Compound & Symmetry & Method & Remark & Formation energy [eV/atom] & lab value \\
\hline
SnBiSbTe4 & R3m & r2SCAN+rVV10 & doubtful: it includes the strain energy of another functional's geometry & -0.22 & - \\
AlSc$_2$YO$_6$ & R3, No. 146 & r2SCAN+rVV10 & - & -3.68 & - \\
NaKSb$_2$O$_6$ & R3, No. 146 & r2SCAN+D3(BJ) & doubtful: it includes the strain energy of another functional's geometry & -1.87 & - \\
NiAs-type VP & - & r2SCAN & - & -0.89 & formation enthalpy -255.2 kJ/mol (298 K) \\
ZnMg$_2$Si$_2$ & P2/c, No. 13 & PBE+D4 & doubtful: it includes the strain energy of another functional's geometry & 0.04 & - \\
2H-BaMnO3 & P63/mmc & r2SCAN & - & -2.62 & - \\
Rb2TaNbO6 & I4mm & PBE & - & -2.55 & - \\
ordered Ta$_{0.5}$Nb$_{0.5}$N & P$\bar{6}$m2, No. 187 & PBE & doubtful: it includes the strain energy of another functional's geometry & -1.20 & - \\
ReCoSi2 & P21 & PBE & doubtful: it includes the strain energy of another functional's geometry & -0.37 & - \\
α-MoSi$_2$ & I4/mmm, No. 139 & r2SCAN & doubtful: it includes the strain energy of another functional's geometry & -0.46 & formation enthalpy -137 kJ/mol (give or take 0.016, at 298 K, by combustion calorimetry) \\
HfPbBa$_2$O$_6$ & Fm$\bar{3}$m, No. 225 & WC & doubtful: it includes the strain energy of another functional's geometry & -2.59 & - \\
NbTaK$_2$O$_6$ & I4mm, No. 107 & PBEsol & - & -2.70 & - \\